Computed values

Co (Fm-3m) | MEAM (force field) | shear modulus (VRH average) 88.35 GPa | Young's modulus (Voigt–Reuss–Hill average) 230.2 GPa | elastic stiffness coefficient c11 279.4 GPa | elastic stiffness coefficient c12 152.3 GPa | elastic stiffness coefficient c44 110.2 GPa | Poisson's ratio (Voigt–Reuss–Hill average) 0.303; vs expt.: Young's modulus 199.7 GPa (β (fcc), 298 K), C11 225 GPa (298 K), C12 160 GPa (298 K), C44 92 GPa (298 K), Poisson's ratio 0.337 (β (fcc), 298 K); Co (ε, hcp, P63/mmc): shear modulus 77.3 GPa
ordered Hf0.5Ti0.5Si(010) slab (Pmc21), thickness t = 10.3 Å | SevenNet-0 (machine-learned potential) | surface energy σ 2.12 J m-2
SnSSe (P63mc), sheet, 1L nanosheet | HSE06@PBE (remark: doubtful) | electron affinity χ 5.17 eV
face-centered cubic Al | revPBE | V/N 16.4 A^3/atom; vs expt.: volume 16.41 Å³/atom (diffraction)
Sn5ZnO6 (Pmm2), sheet, 2-layer slab | DFT-LDA (remark: doubtful) | electron affinity χ 3.29 eV
ordered AlSe0.75S0.25 (P3m1), Cd incorporated on the Al sublattice (site 4 of 4), sublattice concentration 1/16 | PBE+D3(BJ) (remark: doubtful: the moment doesn't fit the electron count, so bands are partly filled on this k-mesh) | total spin moment per cell 0.556 μ_B | largest single-site spin moment (m_max) 0.027 μ_B
Hf2GaSi(100) slab (Pmn21), thickness t = 5.6 Å | GGA-PBEsol | ⟨d_NN⟩ 2.599 Å | separation of the film's two opposite outermost atomic planes 4.231 Å
Zr3WRu2Si3 (Amm2) | GGA-PBE | a 3.537 Å | length of lattice vector b 11.89 Å | unit-cell parameter c 6.970 Å | theoretical density 8.431 g/cc | ⟨d_NN⟩ 2.590 Å | shortest interatomic contact 2.443 Å
Hf2ZrTiO8 (P-42m), Ta incorporated on the Zr sublattice, sublattice concentration 1/4 | HSEsol | calculated maximum gap around the Fermi energy 4.046 eV | calculated energy separation between the highest filled and lowest empty states 0.847 eV | total spin moment per cell 1 μ_B | largest single-site spin moment (m_max) 0.360 μ_B
BeZn2S3 (P3m1), (11-20) surface, 7.3 Å film | GGA-PBEsol | surface energy σ 0.50 J m-2
zinc-blende InSb(110) slab (F-43m), thickness t = 13.8 Å | r2SCAN meta-GGA | electron affinity χ 3.87 eV; vs expt.: electron affinity 4.59 eV (single crystal, (110) face, photoelectric threshold minus gap)
Mg2GeSiN4 (Pc) | GGA-PBEsol | a 5.085 Å | length of lattice vector b 6.555 Å | unit-cell parameter c 5.381 Å | theoretical density 3.803 g/cc | ⟨d_NN⟩ 1.859 Å | angle between the a and c axes of the conventional cell 90.04 deg
delafossite PdCoO2(11-20) slab, thickness t = 8.6 Å | GGA-PBE | ⟨d_NN⟩ 1.906 Å | separation of the film's two opposite outermost atomic planes 7.125 Å | shortest interatomic contact 1.847 Å
In4AlN5 (C2/m) | GGA-PBEsol | lowest q = 0 optical phonon frequency ν_opt (minus sign if imaginary) 111.8 1/cm
ordered GaAs0.8Sb0.2(11-20) slab (R3m), thickness t = 8.1 Å | MACE-MPA-0 (machine-learned potential) | surface energy σ 0.49 J m-2
L10 NiFe (P4/mmm), (110) surface, 5.2 Å film | GGA-PBE (remark: doubtful) | near-E_F spin polarization -63.98 %
Hf4PtCd(100) slab (C2/m), thickness t = 17.3 Å | GGA-PBE | vacuum work function 4.16 eV
PdNi (R-3m), (10-10) surface, 3.8 Å film | DFT-LDA | ⟨d_NN⟩ 2.424 Å | separation of the film's two opposite outermost atomic planes 2.735 Å | shortest interatomic contact 2.308 Å
W2Mo2Se7Te (Cm), neutral F interstitial, 24-atom supercell, elemental reference states | r2SCAN meta-GGA (remark: doubtful: it includes the strain energy of another functional's geometry) | ΔE_f -0.36 eV
CsK3P2O6F2 (Pmn21) | r2SCAN meta-GGA | conduction-band effective mass 0.51 mₑ
nickeline (NiAs), neutral Ni-on-As antisite, 32-site supercell, μ_As at the As-rich limit | GGA-PBE (remark: doubtful: it includes the strain energy of another functional's geometry) | ΔE_f 1.43 eV
LuH2, (111) film, t ≈ 14 Å, outermost H atoms replaced with I | r²SCAN+D3(BJ) | vacuum work function 3.50 eV
Li8SbAsV2O12 (C2) | GGA-PBE (remark: not the ground state) | V/N 9.3 A^3/atom
ordered Hf0.5Ti0.5C (P4/mmm) | GGA-PBEsol (remark: without LO-TO splitting) | highest-frequency Γ mode without LO–TO splitting 661 1/cm
WMoC2 (P-3m1), (10-10) surface, 7.6 Å film | MACE-MPA-0 (machine-learned potential) | surface energy σ 2.79 J m-2
Li2CdGeSe4 (I-42m) | r2SCAN meta-GGA | a 5.810 Å | unit-cell parameter c 11.63 Å
AlTaO4(001) slab (P2/c), thickness t = 9.8 Å | GGA-PBEsol | ionization potential 6.80 eV
Cs4NaLiSb2Cl12 (I4/mmm) | GGA-PBEsol | theoretical density 3.437 g/cc | ⟨d_NN⟩ 2.816 Å | a 10.61 Å | unit-cell parameter c 10.56 Å | average bond length from Li to its 6 closest atoms 2.629 Å | average bond length from Na to its 6 closest atoms 2.746 Å
Sn2GeSeTe2(11-20) slab (P3m1), thickness t = 4.3 Å | GGA-PBE | ionization potential 4.77 eV
TaGe2, (0001) film, about 9 Å thick, with Si for the outermost Ge | r2SCAN meta-GGA | calculated energy band gap 0.00 eV
ordered Si0.5Ge0.5(001) slab (Pnma), 3.4 Å thick hydrogen-passivated film | GGA-PBE | surface energy γ relative to the bulk crystal and gas-phase H2 0.186 J m-2
Li4OI2 (I4/mmm), sheet, 3 layers | HSE06@PBE | ionization potential 6.75 eV